First-principles data

TlPb2F5 (Cmcm) was studied in r2SCAN, where its E_f equals -2.35 eV/atom.
Within r2SCAN, Ra2LaBiO6 (P4/mnc) is found to have an E_f of -2.55 eV/atom.
Within r2SCAN+rVV10, orthorhombic SiP2 (Pnma) is found to have an E_f of -0.15 eV/atom.
Within PBE, BaEuAuAs (F-43m) is found to have an E_f of -0.95 eV/atom.
In experiments on Dy2O3 (Ia-3), the formation enthalpy is -1864 kJ/mol (powder, 298.15 K, assessed combustion and solution calorimetry). Dy2O3 (P6_322) was studied in r2SCAN, where its E_f equals -3.48 eV/atom.
Within r2SCAN+rVV10, KFe2TaSe4 (Cm) is found to have an E_f of -0.73 eV/atom.
Within r2SCAN+rVV10, CsNa(OH)2·4H2O (P4mm) is found to have an E_f of -1.22 eV/atom.
Measurements on Lu2O3 (Ia-3) find a formation enthalpy of -452.8 kcal/mol, or -3.927 eV/atom (298 K, combustion calorimetry). Within r2SCANh, Lu2O3 (R-3c) is found to have an E_f of -3.84 eV/atom.
ThTeSe (R-3m) was studied in r2SCAN+rVV10, where its E_f equals -1.66 eV/atom.
EuCl2·2H2O (C2/m) was studied in r2SCAN+rVV10, where its E_f equals -1.62 eV/atom.
Zr3Rh2IrBi3 (Imm2) was studied in r2SCAN+rVV10, where its E_f equals -0.82 eV/atom.
Na2CuFeO4 (P4_2/m) was studied in r2SCAN+U, where its E_f equals -1.37 eV/atom.